DFT results

[r2SCAN and r2SCAN+rVV10] CaLaAsS (R3m): ordinary refractive index = 2.907, refractive index for polarisation parallel to the c-axis = 2.694
[r2SCAN and r2SCAN+rVV10] NO3Br (P212121): refractive index for light polarized along the a axis = 1.564, n (E ∥ b) = 1.533, refractive index for polarisation parallel to the c-axis = 2.403
[DFT (r2SCAN)] SnHgTl2Se4 (I-42m): ordinary refractive index = 2.964, refractive index for polarisation parallel to the c-axis = 3.197
[r2SCAN and r2SCAN+rVV10] MgSrBaSb2 (Cmc21): refractive index for light polarized along the a axis = 2.984, n (E ∥ b) = 2.937, refractive index for polarisation parallel to the c-axis = 2.915
[DFT (r2SCAN)] tetragonal CdP2: ordinary refractive index = 3.011, refractive index for polarisation parallel to the c-axis = 2.915; vs measured: refractive index = 3.422 (single crystal, at 632.8 nm, in the basal plane, 293 K), refractive index = 3.281 (single crystal, at 632.8 nm, along c, 293 K)
[r2SCAN and r2SCAN+rVV10] MgHgSe2 (Pmn21): refractive index for light polarized along the a axis = 2.660, n (E ∥ b) = 2.539, refractive index for polarisation parallel to the c-axis = 2.559
[DFT (r2SCAN)] Au2SrSiSe4 (I222): refractive index for light polarized along the a axis = 2.803, n (E ∥ b) = 2.432, refractive index for polarisation parallel to the c-axis = 2.627
[DFT (r2SCAN)] ScCuS2 (P3m1): ordinary refractive index = 3.055, refractive index for polarisation parallel to the c-axis = 3.056
[DFT (r2SCAN)] MgSr2Ge2O7 (P-421m): ordinary refractive index = 1.696, refractive index for polarisation parallel to the c-axis = 1.722
[DFT (r2SCAN)] BiMg2BaSb (P3m1): ordinary refractive index = 3.094, refractive index for polarisation parallel to the c-axis = 3.098
[DFT (r2SCAN)] La2Bi4O9 (C2): refractive index with the optical electric field at polar angle 84° from the z-axis and azimuthal angle 0° from the x-axis = 2.302, n (E ∥ b) = 2.341, refractive index with the optical electric field at polar angle 6° from the z-axis and azimuthal angle 180° from the x-axis = 2.392
[DFT (r2SCAN)] KZn2BO3Br2 (R32): ordinary refractive index = 1.587, refractive index for polarisation parallel to the c-axis = 1.624